crystal  symmetry  system  measured  functional  volume [Å³ per atom]
RhP2  No. 205  no spin  -  DFT (r2SCAN)  15.3
LiH2PO4  Fdd2  -  LiH2PO4 (Pna21): volume 10.29 Å³/atom (diffraction)  DFT (r2SCAN)  9.1
Li3Ba2Sb4  No. 72  -  -  r²SCAN+rVV10  29.2
MnCl  No. 164  -  -  r²SCAN+U+rVV10  21.7
Fe2Os(CN)6  No. 162  no spin  -  DFT (r2SCAN)  12.1
RbV2SbO8  No. 12  no spin  -  DFT (r2SCAN)  16.7
NaTaWH6  F-43m  -  -  DFT (r2SCAN)  8.1
Mo8P5  Pm  -  volume 14.29 Å³/atom (diffraction)  DFT-PBE  14.4
Tl2ReI6  No. 225  -  -  r²SCAN+rVV10  37.4
CaTiF6  Fm-3m  -  CaTiF6 (R-3m): volume 16.99 Å³/atom (diffraction)  PBE0  17.6
FeNbF6  No. 2  -  volume 14.43 Å³/atom (diffraction)  r²SCAN+U  14.3
sulvanite-type Cu3TaSe4  -  -  -  r²SCAN+rVV10  22.1
RuMoF6  Fm-3m  -  -  r²SCAN+U  16.5
monoclinic BaBiO3  No. 12  -  volume 16.51 Å³/atom (diffraction)  DFT (r2SCAN)  16.6
RbNiO3  No. 194  -  -  r²SCAN+U  15.1
K4Pt3O8  No. 166  -  -  DFT (r2SCAN)  13.7